Crystal & Space group & System & experiment & Method & Result \\
\hline
MoSSe & #164 & 2D sheet, 1L & - & PET-MAD-S 1.6+D3(BJ) (machine-learned potential) & cleaving energy 0.44 J m⁻² \\
TaMnRuAl & F-43m & Cu substituting for Mn, 25% Cu & - & DFT (LDA) & a 6.007 angstrom; average nearest-neighbor distance at the 8-coordinate dopant site 2.629 angstrom; volume change per atom 0.540 % \\
HfZrO4 & #115 & neutral vacancy on the Hf sublattice (V(Hf)), 24-atom supercell & - & DFT-PBE & mean radial shift ⟨Δr⟩ of the defect's first neighbours (negative if inward) 0.113 angstrom; maximum atomic displacement in the host lattice 0.204 angstrom \\
MnPdTe2 & #164 & - & - & DFT-PBEsol & a 4.155 angstrom; length of lattice vector c 5.680 angstrom; mass density 8.146 g/cm^3; average nearest-neighbor distance ⟨dNN⟩ 2.780 angstrom; shortest interatomic distance 2.771 angstrom \\
Cs2PtCl3F3 & Fmm2 & - & - & r²SCAN+SOC & cell volume per atom 26.3 A^3/atom \\
Cs2AgInBrCl5 & #107 & - & - & DFT-PBEsol & mass density 4.309 g/cm^3; average nearest-neighbor distance ⟨dNN⟩ 2.788 angstrom; a 7.363 angstrom; length of lattice vector c 10.60 angstrom; mean Cl–neighbor distance (2 nearest neighbors) 2.601 angstrom; mean Br–neighbor distance (2 nearest neighbors) 2.715 angstrom \\
Mn2P & #189 & - & ordered moment 1.68 μB (hexagonal, for Mn, 4.2 K, Mn II site) & DFT-PBE & average DOS within approximately ±0.4 eV of the Fermi level 0.859 states/eV per atom; electron spin polarization in an energy window around EF 26.94 %; largest single-site spin moment (m_max) 2.642 μB \\
hexagonal GaTe & - & 2D sheet, 1L & GaTe (P63/mmc): smallest direct gap 1.45 eV (film, optical transmission) & PBEsol+D3 & calculated energy gap 1.57 eV \\